DFT results

| Formula | Space group | measured | Theory | Bulk elastic modulus [GPa] |
|---|---|---|---|---|
| Cd5ZnS5Se | P3m1 | - | Stillinger-Weber (force field) | 64 |
| rock-salt PbSe | Fm-3m | bulk modulus 54.1 GPa | GFN1-xTB (tight binding) | 97 |